Simulation summary

- gadolinium-doped wurtzite AlN (33.3% of cation sites), (0001) film, biaxial strain ε = -2%, one quasi-random cation arrangement in an Al₃₂Gd₁₆N₄₈ cell: DFT (LDA) (remark: not checked against measurements) a-axis lattice constant 3.260 Å, lattice constant c 5.288 Å
- Y/Al co-doped SrTiO₃ perovskite (6 Y replacing Sr and 6 Al replacing Ti per 8 f.u.), one special quasirandom structure relaxed to zero stress, space group Pm, pseudocubic a ≤ b ≤ c: DFT-PBEsol (remark: not checked against measurements) a-axis lattice constant 3.728 Å, cell length b 3.746 Å, lattice parameter c 3.767 Å, volume per formula unit 52.60 Å³, mean metal–anion–metal bridging angle between octahedra 154.4 °, maximum deviation of the cell angles from 90° 1.1 °
- rutile cell of 8 TiO₂ formula units with substitution of 1 Al for Ti and 1 F for O, (101) film strained to lattice-match MoO₂, minimum-energy configuration among those sampled, P1 space group, ideal rutile coordinate system: DFT (LDA) (remark: not checked against measurements; for one orientation of the dopants) a-axis lattice constant 4.592 Å, cell length b 4.814 Å, lattice parameter c 2.878 Å, volume per formula unit 31.76 Å³, maximum deviation of the cell angles from 90° 3.0 °
- rock-salt phase of MgO, I4/mmm film in (001) orientation, in-plane lattice locked to NbN, pseudocubic axes labeled so that a ≤ b: r2SCAN+rVV10 (remark: not checked against measurements) a-axis lattice constant 4.405 Å, cell length b 4.405 Å, lattice parameter c 4.075 Å, volume per formula unit 19.77 Å³
- planar-constrained hexagonal h-Al₀.₆₇Sc₀.₃₃N with 8.33% of the cations replaced by B, stress-free, Al₂₈Sc₁₆B₄N₄₈ SQS supercell, one configuration: r2SCAN+rVV10 (remark: not checked against measurements) a-axis lattice constant 3.360 Å, lattice constant c 4.418 Å
- YCoC₂ in #38, cell setting with a < b < c: DFT (r2SCAN) cell parameter a 3.582 Å, b-axis length 4.472 Å, lattice parameter c 5.958 Å; vs experimental value: a = 3.54, b = 4.52, c = 6.03 Å (on the paper's own axes)
- perovskite-type SrTiO₃/CaZrO₃ superlattice with (111) interfaces, 3 and 1 cation planes in turn, stress-free, space group R3, pseudocubic axes a ≤ b ≤ c: DFT-PBEsol (remark: not checked against measurements) a-axis lattice constant 3.932 Å, cell length b 3.932 Å, lattice parameter c 3.932 Å, volume per formula unit 60.81 Å³, mean metal–anion–metal bridging angle between octahedra 161.9 °, maximum deviation of the cell angles from 90° 0.3 °
- NaCl-type ZnO with Cd substituting 50% of the cations, stress-free, Zn₂₄Cd₂₄O₄₈ SQS supercell, one configuration: DFT-PBEsol (remark: not checked against measurements; an electronic state is unsure) a-axis lattice constant 4.509 Å